DFT results

compound	symmetry	case	functional	result	expt.
AuBNBr	P3m1	-	rev-vdW-DF2	density ρ 7.674 g/cc; mean nearest-neighbour distance 1.814 Å; lattice parameter a 3.436 Å; unit-cell edge length c 6.386 Å; average Br-site bond length (3 nearest neighbors) 2.361 Å	-
orthorhombic InGaAlSb3	Imm2	-	PBEsol	calculated smallest direct gap 0.195 eV	-
BaZnF4	Cmc21	-	PBEsol	volume per atom 14.7 Å³ per atom	volume = 14.85 Å³/atom (295 K, diffraction)
TaNbO5	I4mm	-	PBEsol	heat of formation -2.60 eV/atom	-
WVS4	P-6m2	-	LDA (VWN)	calculated Eg 0.00 eV	-
rhombohedral PbBi	R-3m	-	PET-MAD-S 1.6 (machine-learned potential)	heat of formation 0.11 eV/atom	-
orthorhombic Ti2ZrNbGe2Si6	C222	(010)-plane biaxial strain: -0.8%	PET-OMat-S (machine-learned potential)	volume per atom 15.3 Å³ per atom	-
hexagonal manganese bismuth (MnBi)	P6_3/mmc	+2.4% biaxial (0001) strain at constant perpendicular cell length	AM05	magnetic moment 1.76 Bohr magnetons per atom	unstrained MnBi (NiAs type, P63/mmc): saturation moment per atom = 1.9 μB
6H-zinc selenide	-	ε_[1-100] = -1.5%, uniaxial	PBEsol	electron effective mass m* 0.10 mₑ	unstrained ZnSe (F-43m): electron mass = 0.16 m_e (298 K, density-of-states)
rhombohedral zinc silicon nitride (ZnSiN2)	R3m	-	PBE	bulk modulus 168 GPa	-
trigonal MgCdZn2O4	P3m1	ordered, space group P3m1, 30% unlike pairs	PBE	heat of formation -1.61 eV/atom	-
trigonal Co2Pd	P-3m1	-	PBE	magnetic moment 1.24 Bohr magnetons per atom	-
monoclinic Sc3InN4	C2/m	-1.5% biaxial (001) strain at constant perpendicular cell length	revPBE	electron effective mass m* 0.46 mₑ	-
hexagonal MoWSe4	P-6m2	-	rVV10	bulk modulus 51 GPa	-
Mg2SnGeO6	Cm	-1% biaxial strain in the (100) plane	PET-OMat-S (machine-learned potential)	volume per atom 12.1 Å³ per atom	-
tetragonal Ag2Cu2Al	I4mm	(001)-plane biaxial strain: -2.4%	r2SCAN+rVV10	density of states within about 0.2 eV of the Fermi energy 0.253 states/eV per atom	-
MgAg2CrF7	Imma	-	r²SCAN	magnetic moment 0.27 Bohr magnetons per atom	-
monoclinic TaCu	C2/m	ε_[100] = -1.5%, uniaxial	PBEsol	volume per atom 14.9 Å³ per atom	-
rhombohedral Zr4HfO10	R-3m	(0001)-plane biaxial strain: +2%	PBEsol	volume per atom 11.0 Å³ per atom	-
orthorhombic Cd2ZnSeTe2	Imm2	sheared by +4.5% between the [010] and [001] axes	LDA	hole effective mass (harmonic mean over directions) 0.154 mₑ; E_strain 4.357 meV per atom; shearing stress (τ) 1.077 GPa	-
monoclinic WMo3Te8	Pm	uniaxially strained by +1% along [010], zero transverse strain	PBE+D3(BJ)	calculated Eg 0.00 eV	-
monoclinic Si2GeN4	P2_1/m	-	PBE	lattice parameter a 7.788 Å; lattice constant b 2.983 Å; unit-cell edge length c 7.819 Å; density ρ 3.888 g/cc; mean nearest-neighbour distance 1.757 Å; conventional unit cell angle β 119.7 °	-
NaO	P63/mmc	-	PBE	calculated Eg 0.00 eV	-
cobalt chloride (CoCl2)	-	sheet, +2% in-plane uniaxial strain perpendicular to the shortest lattice vector, other dimensions fixed	r²SCAN	ionization energy 7.03 eV	-